formula & space group & case & experiment & functional & remark & result \\
\hline
In3S4 & I41/amd & Al substituting for In (4-fold site), 1 in 12 & - & DFT-r2SCAN & - & substitution energy -1.11 eV \\
half-Heusler PtTiGe & F-43m & substitutional Re on the Ge site, on 1 of 8 sublattice sites & - & DFT-r2SCAN & - & cell spin magnetic moment 1 μ_B; maximum spin magnetic moment on a single atom 0.496 μ_B \\
orthorhombic CuZr2Si4 & Cmcm & - & - & EV93 & - & density of electronic states g(E) within roughly 0.4 eV on either side of the Fermi level 0.279 states/eV per atom \\
rhombohedral ZnAgMgSr & R3m & (11-20) facet, film thickness 9.3 Å & - & DFT-r2SCAN & - & electron work function 3.34 eV \\
cubic UHf3N4 & Pm-3m & - & - & HISS & - & compression modulus 281 GPa \\
Pd4Si & Fdd2 & - & - & DFT-PBEsol & - & heat of formation -0.42 eV atom⁻¹ \\
Sr3BSbO3 & P63/mmc & Sn substituting for Sb, 1 in 6 & - & DFT-r2SCAN & - & cell spin magnetic moment 1 μ_B; maximum spin magnetic moment on a single atom 0.452 μ_B \\
Na3GaI4 & I4/mmm & (100) surface, 16.0 Å film & - & WC & doubtful: it includes the strain energy of another functional's geometry & surface formation energy 0.14 J/m^2 \\
orthorhombic HgCu2GeTe2S2 & Fmm2 & - & - & WC & - & energy of mixing ΔE_mix (reference states: Cu2HgGeS4 and Cu2HgGeTe4, both in space group I-42m) 45.06 meV/atom \\
rhombohedral GaTe & R-3m & - & GaTe (C2/m): volume = 29.94 Å³/atom (diffraction) & r2SCAN+D3(BJ) & - & volume per atom 30.4 Å³ per atom \\
rhombohedral Y8C3N & R-3m & neutral N-on-C antisite, 24-atom cell, μi = μi(pure element) & - & DFT-HSE06 & doubtful: it includes the strain energy of another functional's geometry & defect formation enthalpy ΔHf -2.22 eV \\
hexagonal Co3SnGe2 & P6/mmm & - & - & DFT-HSE06 & - & calculated band gap Eg 0.00 eV \\
tetragonal ZnNiPt2 & I4/mmm & (100) facet, film thickness 3.9 Å & - & DFT-PBEsol & - & magnetization M 0.00 μ_B/atom \\
tetragonal BiIn2Mg & P4/mmm & neutral Bi-on-In antisite, 32-atom cell, μi = μi(pure element) & - & MACE-MPA-0 (machine-learned potential) & doubtful: it relaxed to a cell whose proportions differ from the given one's by over 8% & defect formation enthalpy ΔHf 0.16 eV \\
1T-HfTe2 & - & substitutional Ni on the Hf site, on 1 of 9 sublattice sites & - & HSEsol & - & density of electronic states g(E) within roughly 0.4 eV on either side of the Fermi level 0.225 states/eV per atom \\
triclinic ordered Sn0.5Ge0.5S0.25Se1.75 & P1 & substitutional In on the Ge site (next to 6 Se), on 1 of 4 sublattice sites & - & rVV10 & doubtful: it relaxed to a cell whose proportions differ from the given one's by over 8% & substitution energy -0.45 eV \\
cubic VMg2O4 & Fd-3m & substitutional Cl on the O site, on 1 of 16 sublattice sites & - & DFT-PBEsol & - & substitution energy 3.21 eV \\
BaAl2Sn2 & P4/nmm & (100) surface, 7.6 Å film & - & DFT-r2SCAN & - & mean nearest-neighbour distance 2.951 Å; height difference between the highest and lowest nuclei in the film 5.195 Å; shortest nearest-neighbor distance 2.743 Å \\
trigonal ordered Pb2SnSe2.5Te0.5 & P3m1 & substitutional Na on the Pb site (site 1 of 4), on 1 of 12 sublattice sites & - & DFT-r2SCAN & - & a-axis length 4.349 Å; unit-cell parameter c 21.44 Å; doped-site bond distance d_avg, averaged over the 6 nearest neighbours 3.137 Å; lattice volume change on a per-atom basis -1.916 % \\
rhombohedral Hf2SnSrO6 & R3 & neutral vacancy on the O sublattice (next to 2 Hf and 1 Sn), 30-atom simulation cell & - & DFT-HSE06 & - & mean radial displacement of the defect's first coordination shell (positive outward) -0.015 Å; maximum displacement of a host atom from its unrelaxed position 0.210 Å \\
orthorhombic SnCoTi & Pnma & - & - & DFT-PBEsol & - & compression modulus 133 GPa \\
trigonal Al8RhTi15C8 & P3m1 & - & - & DFT (LDA) & - & density of electronic states g(E) within roughly 0.4 eV on either side of the Fermi level 0.488 states/eV per atom \\
trigonal CoFe2Sr3O9 & P-3m1 & - & - & DFT-HSE06 & doubtful: the cells may be in different spin or electronic states, so their differences needn't come from the stated change & density of electronic states g(E) within roughly 0.4 eV on either side of the Fermi level 0.078 states/eV per atom; spin polarization near the Fermi level 84.95 %; maximum spin magnetic moment on a single atom 3.461 μ_B \\
hexagonal Ga6Pd4Ca & P-6m2 & substitutional Al on the Ga site (11-fold site), 16.7% Al-doped & - & DFT-PBEsol & - & density of electronic states g(E) within roughly 0.4 eV on either side of the Fermi level 0.358 states/eV per atom \\
trigonal Co3Ru & P-3m1 & (10-10) facet, film thickness 8.9 Å & - & DFT-PBEsol & - & density of electronic states g(E) within roughly 0.2 eV on either side of the Fermi level 1.024 states/eV per atom; spin polarization near the Fermi level -34.51 %; maximum spin magnetic moment on a single atom 1.851 μ_B \\
hexagonal Al3CuMoNb & P6_3mc & - & - & DFT-HSE06 & - & calculated band gap Eg 0.00 eV \\
monoclinic Ga2Ir3La3 & P2_1/m & neutral Ga-on-Ir antisite (8-fold site), 32-atom cell, μi = μi(pure element) & - & r2SCAN+SOC & doubtful: it includes the strain energy of another functional's geometry & defect formation enthalpy ΔHf 0.45 eV \\
tetragonal FeBaP & P4/nmm & - & - & PET-OMat-S (machine-learned potential) & without LO-TO splitting & top zone-centre optical mode 384 cm-1 \\
MoPd2Au2 & P-3m1 & - & - & DFT-r2SCAN & - & volume per atom 16.1 Å³ per atom \\
monoclinic Rh2AsBi & P2_1/c & (010) facet, film thickness 9.8 Å & - & DFT-r2SCAN & - & mean nearest-neighbour distance 2.470 Å; height difference between the highest and lowest nuclei in the film 8.935 Å; shortest nearest-neighbor distance 2.356 Å \\
orthorhombic Cu2BaP4 & Fddd & - & - & WC & - & density of electronic states g(E) within roughly 0.4 eV on either side of the Fermi level 0.176 states/eV per atom \\
β′-Mg9Si5 & - & substitutional Ag on the Mg site (4-fold site), on 1 of 18 sublattice sites & - & rVV10 & doubtful: it includes the strain energy of another functional's geometry & substitution energy 0.37 eV \\